Calculated properties

Fe3Ni (Immm) by PBEsol → average DOS within approximately ±0.2 eV of the Fermi level 1.081 states/eV per atom, average Fermi velocity 2.555 10⁵ m/s, degree of spin polarisation around E_F -47.47 %, maximum site-projected spin moment 2.549 Bohr magnetons, E_MAE (easy axis > 0) -0.003 meV atom⁻¹, MAE per unit volume (positive for easy-axis anisotropy) -0.050 MJ/m³
beta-CuCNS (R3m) by PBEsol → computed E_g (direct) 2.418 eV [measured: CuCNS (rhombohedral beta-CuCNS, R3m): smallest direct gap 3.84 eV (film, UV-vis absorption)]
NiCo3 (Pmmn) by SevenNet-l3i5 (machine-learned potential) → B_0 147 GPa
Ni3AuAl2 (P6/mmm), on the lattice of Ni3AuIn2 by PBEsol (remark: doubtful) → average DOS within approximately ±0.2 eV of the Fermi level 0.813 states/eV per atom, maximum site-projected spin moment 0.000 Bohr magnetons